Compound & Symmetry & System & Theory & Remark & Result & experiment \\
\hline
Cd2SeTe & P3m1 & - & DFT-PBEsol & - & calculated smallest direct gap 0.176 eV & - \\
bct indium & - & - & WC & - & resistivity times mean free path, ρλ (in the basal plane) 6.792 10⁻¹⁶ Ω m²; resistivity times mean free path, ρλ (along c) 7.566 10⁻¹⁶ Ω m² & - \\
orthorhombic CoCu$_4$Ni$_2$ & Imm2, #44 & under uniaxial strain of +1.5% in the [010] direction & DFT-PBE & - & longest distance from Co to its first shell of neighbours 2.565 Å; mean transverse strain -0.554 % & - \\
orthorhombic Al$_4$HfO$_{10}$Ti & Amm2, #38 & - & DFT (LDA) & - & hole mass (harmonic mean over directions) 1.032 m_e & - \\
hexagonal MoReS$_4$ & P$\bar{6}$m2, #187 & in the unit cell of MoReSe$_4$ & DFT (LDA) & - & density of states within about 0.2 eV of the Fermi level 0.484 states/eV per atom & - \\
monoclinic C$_2$Rh$_6$ScTe$_2$ & Pm, #6 & - & rSCAN & doubtful: it includes the strain energy of another functional's geometry & formation energy -0.17 eV/atom & - \\
NbSe$_4$W & - & two-dimensional structure & DFT-PBE & - & density of states within about 0.2 eV of the Fermi level 0.577 states/eV per atom & - \\
Ga5P4As & I-4m2 & - & PET-OMAD-S (machine-learned potential) & - & lowest optical phonon at the zone centre (negative if imaginary) 65.57 cm⁻¹ & - \\
AuCu3-type YSn3 & Pm-3m & -3.6% uniaxial strain along [111] & DFT-PBE & doubtful & density of states within about 0.2 eV of the Fermi level 0.505 states/eV per atom & - \\
orthorhombic ordered Zr$_{0.5}$Ti$_{0.5}$O$_2$ & Pmma, #51 & +1.5% strain along [010], no Poisson relaxation & DFT-PBEsol & - & calculated smallest direct gap 2.138 eV & unstrained Zr0.5Ti0.5O2 (alloy, Pbcn): band gap 3.65 eV (diffuse reflectance at room temperature) \\
cubic indium suboxide & Pn$\bar{3}$m, #224 & - & DFT-PBE & without LO-TO splitting & highest zone-center phonon 255 cm-1 & - \\
hexagonal actinium nitride & P6$_3$mc, #186 & -0.75% (0001) biaxial strain & DFT (LDA) & - & volume 23.7 Å³/atom & - \\
cadmium fluoride & - & two-dimensional structure & DFT-HSE06 & - & electron affinity 4.42 eV & - \\
monoclinic AlGaO$_3$ & - & under biaxial strain of +1.5% in the (001) plane, other dimensions fixed & DFT-PBEsol & - & mean distance to the nearest neighbour 1.821 Å; shortest distance from Ga to its first shell of neighbours 1.950 Å; longest distance from Ga to its first shell of neighbours 2.093 Å & - \\
rhombohedral bismuth ferrite & R3c, #161 & - & DFT-PBEsol & not the ground state & lattice constant a 5.460 Å; lattice constant c 13.38 Å; density 9.021 g/cm³; mean distance to the nearest neighbour 2.030 Å; shortest distance from Bi to another atom 2.372 Å & a = 5.58, c = 13.874 Å (rhombohedral R3c, powder, XRD Rietveld), density 8.33 g/cm³ (rhombohedral R3c, powder, X-ray density, XRD Rietveld) \\
monoclinic CrPbSi & C2, #5 & - & SCAN & - & density of states within about 0.2 eV of the Fermi level 0.561 states/eV per atom; spin polarisation near the Fermi level 1.22 %; largest spin moment on one atom 3.098 μB & - \\